Computed values

With PET-OMAD-S (machine-learned potential), we obtain for Ru (elemental ruthenium) (Fm-3m) a longitudinal speed of sound in a polycrystal of 6.913 km/s, a transverse speed of sound in a polycrystal of 4.038 km/s and an elastic Debye temperature of 561.8 K. In experiments on Ru (P63/mmc), the longitudinal speed of sound is 6530 m/s and the Debye temperature is 600 K (0 K). In experiments on Ru (hcp, P63/mmc), the transverse speed of sound is 3740 m/s.
Calculations on Al3PAs2 (Imm2) with r²SCAN yield a longitudinal speed of sound in a polycrystal of 6.610 km/s, a transverse speed of sound in a polycrystal of 3.789 km/s and an elastic Debye temperature of 446.8 K.
With MS2, we obtain for antifluorite dimagnesium stannide a longitudinal speed of sound in a polycrystal of 4.716 km/s, a transverse speed of sound in a polycrystal of 2.713 km/s and an elastic Debye temperature of 303.8 K. As measured, it has a Debye temperature of 340 K (from elastic constants, from measured elastic constants).
With PET-OMAD-S (machine-learned potential), we obtain for Au3Al (Pm-3m) (on the lattice of Au3Mg) a longitudinal speed of sound in a polycrystal of 3.096 km/s, a transverse speed of sound in a polycrystal of 0.739 km/s and an elastic Debye temperature of 98.17 K.
Calculations on MgNiCr4O8 (F-43m) with rigid-ion Morse (force field) yield a longitudinal speed of sound in a polycrystal of 7.787 km/s, a transverse speed of sound in a polycrystal of 3.942 km/s and an elastic Debye temperature of 600.4 K.
Calculations on Mo3Ti (Pm-3n) with PET-OMat-S (machine-learned potential) yield a longitudinal speed of sound in a polycrystal of 6.086 km/s, a transverse speed of sound in a polycrystal of 3.194 km/s and an elastic Debye temperature of 421.8 K.
With MACE-MPA-0+D3(BJ) (machine-learned potential), we obtain for BaCaTi2O6 (Fm-3m) (on the lattice of BaSrTi2O6) a longitudinal speed of sound in a polycrystal of 7.978 km/s, a transverse speed of sound in a polycrystal of 4.641 km/s and an elastic Debye temperature of 661.3 K.
Calculations on CaLaBi2O6 (Fm-3m) with GGA-PBE yield a longitudinal speed of sound in a polycrystal of 4.964 km/s, a transverse speed of sound in a polycrystal of 2.444 km/s and an elastic Debye temperature of 317.3 K.